formula & space group & system & method & result & expt. \\
\hline
GaCoAc$_2$O$_6$ & Fm$\bar{3}$m, #225 & - & PBEsol, harmonic & PBEsol frequency of the lowest zone-center optical mode (imaginary given as negative) -81 cm⁻¹; highest zone-centre vibrational frequency in PBEsol neglecting LO–TO splitting 728 cm⁻¹; PBEsol-calculated frequency of the lowest-lying cell-doubling phonon (negative for an unstable mode) 73 cm⁻¹; GGA-PBEsol frequency of the leading phonon instability (negative, 0 if absent) -81 cm⁻¹; highest phonon frequency calculated with PBEsol 729 cm⁻¹; wavenumber of the octahedral tilting phonon from DFT-PBEsol (imaginary modes listed as negative) -81 cm⁻¹ & - \\
CuLi$_2$Si$_2$ & I4$_1$/amd, #141 & - & PBEsol, harmonic & PBEsol frequency of the lowest zone-center optical mode (imaginary given as negative) 131 cm⁻¹; highest zone-centre vibrational frequency in PBEsol neglecting LO–TO splitting 487 cm⁻¹; PBEsol-calculated frequency of the lowest-lying cell-doubling phonon (negative for an unstable mode) 81 cm⁻¹; GGA-PBEsol frequency of the leading phonon instability (negative, 0 if absent) 0 cm⁻¹; highest phonon frequency calculated with PBEsol 490 cm⁻¹; centroid of the PBEsol phonon density of states 289 cm⁻¹ & - \\
cubic perovskite MoNaO$_3$ & - & element: Na & PBEsol, harmonic & PBEsol frequency of the lowest zone-center optical mode (imaginary given as negative) 116 cm⁻¹; highest zone-centre vibrational frequency in PBEsol neglecting LO–TO splitting 630 cm⁻¹; PBEsol-calculated frequency of the lowest-lying cell-doubling phonon (negative for an unstable mode) -72 cm⁻¹; GGA-PBEsol frequency of the leading phonon instability (negative, 0 if absent) -72 cm⁻¹; highest phonon frequency calculated with PBEsol 863 cm⁻¹; wavenumber of the octahedral tilting phonon from DFT-PBEsol (imaginary modes listed as negative) -56 cm⁻¹ & - \\
AuLiTe & F$\bar{4}$3m, #216 & element: Te & PBEsol, harmonic & PBEsol frequency of the lowest zone-center optical mode (imaginary given as negative) 98 cm⁻¹; highest zone-centre vibrational frequency in PBEsol neglecting LO–TO splitting 238 cm⁻¹; PBEsol-calculated frequency of the lowest-lying cell-doubling phonon (negative for an unstable mode) 31 cm⁻¹; GGA-PBEsol frequency of the leading phonon instability (negative, 0 if absent) 0 cm⁻¹; highest phonon frequency calculated with PBEsol 288 cm⁻¹; centroid of the PBEsol phonon density of states 141 cm⁻¹ & - \\
Ga$_4$MgNa & P$\bar{6}$m2, #187 & - & PBEsol, harmonic & PBEsol frequency of the lowest zone-center optical mode (imaginary given as negative) 85 cm⁻¹; highest zone-centre vibrational frequency in PBEsol neglecting LO–TO splitting 218 cm⁻¹; PBEsol-calculated frequency of the lowest-lying cell-doubling phonon (negative for an unstable mode) 47 cm⁻¹; GGA-PBEsol frequency of the leading phonon instability (negative, 0 if absent) 0 cm⁻¹; highest phonon frequency calculated with PBEsol 235 cm⁻¹; centroid of the PBEsol phonon density of states 144 cm⁻¹ & - \\
Ti$_3$CuO$_3$ & Pm$\bar{3}$m, #221 & - & PBEsol, harmonic & PBEsol frequency of the lowest zone-center optical mode (imaginary given as negative) -90 cm⁻¹; highest zone-centre vibrational frequency in PBEsol neglecting LO–TO splitting 459 cm⁻¹; PBEsol-calculated frequency of the lowest-lying cell-doubling phonon (negative for an unstable mode) -86 cm⁻¹; GGA-PBEsol frequency of the leading phonon instability (negative, 0 if absent) -90 cm⁻¹; highest phonon frequency calculated with PBEsol 483 cm⁻¹ & - \\
InNaS$_2$ & I$\bar{4}$2d, #122 & - & PBEsol, harmonic & PBEsol frequency of the lowest zone-center optical mode (imaginary given as negative) 79 cm⁻¹; highest zone-centre vibrational frequency in PBEsol neglecting LO–TO splitting 326 cm⁻¹; PBEsol-calculated frequency of the lowest-lying cell-doubling phonon (negative for an unstable mode) 26 cm⁻¹; GGA-PBEsol frequency of the leading phonon instability (negative, 0 if absent) 0 cm⁻¹; highest phonon frequency calculated with PBEsol 353 cm⁻¹; centroid of the PBEsol phonon density of states 178 cm⁻¹ & InNaS2 (rhombohedral layered, R-3m): highest zone-centre phonon 293 cm⁻¹ (film, 300 K, Raman) \\
TaCO$_4$ & Cmmm, #65 & - & PBEsol, harmonic & PBEsol frequency of the lowest zone-center optical mode (imaginary given as negative) 53 cm⁻¹; highest zone-centre vibrational frequency in PBEsol neglecting LO–TO splitting 1698 cm⁻¹; PBEsol-calculated frequency of the lowest-lying cell-doubling phonon (negative for an unstable mode) 3 cm⁻¹; GGA-PBEsol frequency of the leading phonon instability (negative, 0 if absent) 0 cm⁻¹; highest phonon frequency calculated with PBEsol 1778 cm⁻¹; centroid of the PBEsol phonon density of states 508 cm⁻¹ & - \\
Rh$_2$LiSb & Fm$\bar{3}$m, #225 & element: Sb & PBEsol, harmonic & PBEsol frequency of the lowest zone-center optical mode (imaginary given as negative) 169 cm⁻¹; highest zone-centre vibrational frequency in PBEsol neglecting LO–TO splitting 399 cm⁻¹; PBEsol-calculated frequency of the lowest-lying cell-doubling phonon (negative for an unstable mode) 95 cm⁻¹; GGA-PBEsol frequency of the leading phonon instability (negative, 0 if absent) 0 cm⁻¹; highest phonon frequency calculated with PBEsol 405 cm⁻¹; centroid of the PBEsol phonon density of states 215 cm⁻¹ & - \\
TaNaN$_2$ & R$\bar{3}$m, #166 & - & PBEsol, harmonic & PBEsol frequency of the lowest zone-center optical mode (imaginary given as negative) 65 cm⁻¹; highest zone-centre vibrational frequency in PBEsol neglecting LO–TO splitting 664 cm⁻¹; PBEsol-calculated frequency of the lowest-lying cell-doubling phonon (negative for an unstable mode) -19 cm⁻¹; GGA-PBEsol frequency of the leading phonon instability (negative, 0 if absent) -19 cm⁻¹; highest phonon frequency calculated with PBEsol 701 cm⁻¹ & - \\
Na3TmTl4 & Im-3m & - & PBEsol, harmonic & PBEsol frequency of the lowest zone-center optical mode (imaginary given as negative) -13 cm⁻¹; highest zone-centre vibrational frequency in PBEsol neglecting LO–TO splitting 177 cm⁻¹; PBEsol-calculated frequency of the lowest-lying cell-doubling phonon (negative for an unstable mode) 22 cm⁻¹; GGA-PBEsol frequency of the leading phonon instability (negative, 0 if absent) -13 cm⁻¹; highest phonon frequency calculated with PBEsol 177 cm⁻¹ & - \\
PdK$_3$C$_2$ & P$\bar{3}$1m, #162 & - & PBEsol, harmonic & PBEsol frequency of the lowest zone-center optical mode (imaginary given as negative) 32 cm⁻¹; highest zone-centre vibrational frequency in PBEsol neglecting LO–TO splitting 1796 cm⁻¹; PBEsol-calculated frequency of the lowest-lying cell-doubling phonon (negative for an unstable mode) 14 cm⁻¹; GGA-PBEsol frequency of the leading phonon instability (negative, 0 if absent) 0 cm⁻¹; highest phonon frequency calculated with PBEsol 1796 cm⁻¹; centroid of the PBEsol phonon density of states 265 cm⁻¹ & - \\
RuRhSb2 & P21/c & element: Sb & PBEsol, harmonic & PBEsol frequency of the lowest zone-center optical mode (imaginary given as negative) 76 cm⁻¹; highest zone-centre vibrational frequency in PBEsol neglecting LO–TO splitting 248 cm⁻¹; PBEsol-calculated frequency of the lowest-lying cell-doubling phonon (negative for an unstable mode) 57 cm⁻¹; GGA-PBEsol frequency of the leading phonon instability (negative, 0 if absent) 0 cm⁻¹; highest phonon frequency calculated with PBEsol 257 cm⁻¹; centroid of the PBEsol phonon density of states 161 cm⁻¹ & - \\
ScBe & Pm-3m & - & PBEsol, harmonic & PBEsol frequency of the lowest zone-center optical mode (imaginary given as negative) 431 cm⁻¹; highest zone-centre vibrational frequency in PBEsol neglecting LO–TO splitting 431 cm⁻¹; PBEsol-calculated frequency of the lowest-lying cell-doubling phonon (negative for an unstable mode) 83 cm⁻¹; GGA-PBEsol frequency of the leading phonon instability (negative, 0 if absent) 0 cm⁻¹; highest phonon frequency calculated with PBEsol 456 cm⁻¹; centroid of the PBEsol phonon density of states 272 cm⁻¹ & - \\
ZrV2O6Br2 & P-3m1 & - & PBEsol, harmonic & PBEsol frequency of the lowest zone-center optical mode (imaginary given as negative) 59 cm⁻¹; highest zone-centre vibrational frequency in PBEsol neglecting LO–TO splitting 980 cm⁻¹; PBEsol-calculated frequency of the lowest-lying cell-doubling phonon (negative for an unstable mode) 36 cm⁻¹; GGA-PBEsol frequency of the leading phonon instability (negative, 0 if absent) 0 cm⁻¹; highest phonon frequency calculated with PBEsol 1013 cm⁻¹; centroid of the PBEsol phonon density of states 323 cm⁻¹ & - \\
B2 AlPd & - & - & PBEsol, harmonic & PBEsol frequency of the lowest zone-center optical mode (imaginary given as negative) 238 cm⁻¹; highest zone-centre vibrational frequency in PBEsol neglecting LO–TO splitting 238 cm⁻¹; PBEsol-calculated frequency of the lowest-lying cell-doubling phonon (negative for an unstable mode) 94 cm⁻¹; PBEsol frequency of the most unstable phonon mode (negative, or 0 if no mode is imaginary) 0 cm⁻¹; highest phonon frequency calculated with PBEsol 333 cm⁻¹; centroid of the PBEsol phonon density of states 182 cm⁻¹ & - \\
Ag$_2$Pd$_2$Lu$_3$La$_2$ & I4/mmm, #139 & element: La & PBEsol, harmonic & PBEsol frequency of the lowest zone-center optical mode (imaginary given as negative) 31 cm⁻¹; highest zone-centre vibrational frequency in PBEsol neglecting LO–TO splitting 135 cm⁻¹; PBEsol-calculated frequency of the lowest-lying cell-doubling phonon (negative for an unstable mode) 15 cm⁻¹; GGA-PBEsol frequency of the leading phonon instability (negative, 0 if absent) 0 cm⁻¹; highest phonon frequency calculated with PBEsol 137 cm⁻¹; centroid of the PBEsol phonon density of states 81 cm⁻¹ & - \\
InPb$_2$LiS$_4$ & C2/m, #12 & - & PBEsol, harmonic & PBEsol frequency of the lowest zone-center optical mode (imaginary given as negative) 51 cm⁻¹; highest zone-centre vibrational frequency in PBEsol neglecting LO–TO splitting 257 cm⁻¹; PBEsol-calculated frequency of the lowest-lying cell-doubling phonon (negative for an unstable mode) 29 cm⁻¹; GGA-PBEsol frequency of the leading phonon instability (negative, 0 if absent) 0 cm⁻¹; highest phonon frequency calculated with PBEsol 280 cm⁻¹; centroid of the PBEsol phonon density of states 146 cm⁻¹ & - \\
MgGa & Pm-3m & - & PBEsol, harmonic & PBEsol frequency of the lowest zone-center optical mode (imaginary given as negative) 202 cm⁻¹; highest zone-centre vibrational frequency in PBEsol neglecting LO–TO splitting 202 cm⁻¹; PBEsol-calculated frequency of the lowest-lying cell-doubling phonon (negative for an unstable mode) 16 cm⁻¹; PBEsol frequency of the most unstable phonon mode (negative, or 0 if no mode is imaginary) 0 cm⁻¹; highest phonon frequency calculated with PBEsol 244 cm⁻¹; centroid of the PBEsol phonon density of states 142 cm⁻¹ & - \\
Tb3Fe2N5 & Immm & - & PBEsol, harmonic & PBEsol frequency of the lowest zone-center optical mode (imaginary given as negative) 80 cm⁻¹; highest zone-centre vibrational frequency in PBEsol neglecting LO–TO splitting 700 cm⁻¹; PBEsol-calculated frequency of the lowest-lying cell-doubling phonon (negative for an unstable mode) 52 cm⁻¹; GGA-PBEsol frequency of the leading phonon instability (negative, 0 if absent) 0 cm⁻¹; highest phonon frequency calculated with PBEsol 839 cm⁻¹; centroid of the PBEsol phonon density of states 335 cm⁻¹ & - \\
AlNaBr$_4$ & I$\bar{4}$2m, #121 & element: Na & PBEsol, harmonic & PBEsol frequency of the lowest zone-center optical mode (imaginary given as negative) 30 cm⁻¹; highest zone-centre vibrational frequency in PBEsol neglecting LO–TO splitting 394 cm⁻¹; PBEsol-calculated frequency of the lowest-lying cell-doubling phonon (negative for an unstable mode) -21 cm⁻¹; GGA-PBEsol frequency of the leading phonon instability (negative, 0 if absent) -21 cm⁻¹; highest phonon frequency calculated with PBEsol 423 cm⁻¹ & - \\
GaInMg$_2$ & Fm$\bar{3}$m, #225 & - & PBEsol, harmonic & PBEsol frequency of the lowest zone-center optical mode (imaginary given as negative) 75 cm⁻¹; highest zone-centre vibrational frequency in PBEsol neglecting LO–TO splitting 185 cm⁻¹; PBEsol-calculated frequency of the lowest-lying cell-doubling phonon (negative for an unstable mode) -17 cm⁻¹; PBEsol frequency of the most unstable phonon mode (negative, or 0 if no mode is imaginary) -17 cm⁻¹; highest phonon frequency calculated with PBEsol 220 cm⁻¹ & - \\
MnNi$_3$O$_4$ & Pm$\bar{3}$m, #221 & - & PBEsol, harmonic & PBEsol frequency of the lowest zone-center optical mode (imaginary given as negative) 90 cm⁻¹; highest zone-centre vibrational frequency in PBEsol neglecting LO–TO splitting 456 cm⁻¹; PBEsol-calculated frequency of the lowest-lying cell-doubling phonon (negative for an unstable mode) -308 cm⁻¹; GGA-PBEsol frequency of the leading phonon instability (negative, 0 if absent) -308 cm⁻¹; highest phonon frequency calculated with PBEsol 456 cm⁻¹ & - \\
filled skutterudite Os$_4$CaSb$_{12}$ & Im$\bar{3}$, #204 & element: Ca & PBEsol, harmonic & PBEsol frequency of the lowest zone-center optical mode (imaginary given as negative) 28 cm⁻¹; highest zone-centre vibrational frequency in PBEsol neglecting LO–TO splitting 205 cm⁻¹; PBEsol-calculated frequency of the lowest-lying cell-doubling phonon (negative for an unstable mode) 27 cm⁻¹; GGA-PBEsol frequency of the leading phonon instability (negative, 0 if absent) 0 cm⁻¹; highest phonon frequency calculated with PBEsol 216 cm⁻¹; centroid of the PBEsol phonon density of states 128 cm⁻¹ & - \\